Simulation summary

tetragonal MnP4 (I4/mmm), initially I4/mmm by PBE (remark: not the ground state) -> total magnetic moment per atom 0.31 Bohr magnetons per atom
monoclinic SnSi2 (C2/m), in the unit cell of GeSi2 by PBEsol -> N(E) within ~0.4 eV of E_F 0.140 states/eV per atom
rock-salt NaCl (Fm-3m), +2% uniaxial strain along [001], other dimensions held by PBEsol -> average nearest-neighbour interatomic distance 2.797 Å, minimum first-shell distance around Cl 2.797 Å, largest Cl–ligand distance in the first coordination shell 2.853 Å
tetragonal CoFeLi2P2 (P-4m2) by PBE -> ρ 4.022 g cm⁻³, average nearest-neighbour interatomic distance 2.340 Å, cell parameter a 3.670 Å, cell length c 5.842 Å, ⟨d⟩ from the Fe site to its 4 NNs 2.212 Å
hexagonal WTaS4 (P-6m2) by SCAN -> N(E) within ~0.2 eV of E_F 0.377 states/eV per atom
trigonal Te (P3121), +1.5% biaxial strain in the (0001) plane, other dimensions held by PBE (remark: doubtful: the gap is so narrow that the bands may be crossed or inverted) -> theoretical min. direct gap 0.077 eV [experiment: unstrained Te (P3121): band gap = 0.33 eV (298 K)]
In7NP3As3 (Imm2), -0.75% biaxial strain in the (001) plane by PBEsol -> E_strained − E_unstrained 0.807 meV atom⁻¹, avg. in-plane stress (+ = tension) -0.656 GPa
alpha-MgCl2, biaxial ε_∥ = +2%, (0001) plane by PBE+D3(BJ) -> volume per atom 22.7 Å^3/atom [experiment: unstrained MgCl2 (R-3m): volume = 21.88 Å³/atom (diffraction)]
GaAl3O6 (R-3), R-3 order with 50% unlike pairs by PBEsol+D3 (remark: doubtful: it includes the strain energy of another functional's geometry) -> formation energy from the elements -2.84 eV per atom
MoSe2, sheet by PBE+rVV10L (remark: doubtful: it includes the strain energy of another functional's geometry) -> formation energy from the elements -0.50 eV per atom
Mg2GaVP4 (I-4) by optB88-vdW (remark: without LO-TO splitting) -> highest-frequency Γ mode without LO–TO splitting 408 1/cm
monoclinic AlGa5P4As2 (Cm), -4.5% biaxial strain in (100), no Poisson relaxation by HSE06@PBE -> theoretical bandgap 1.69 eV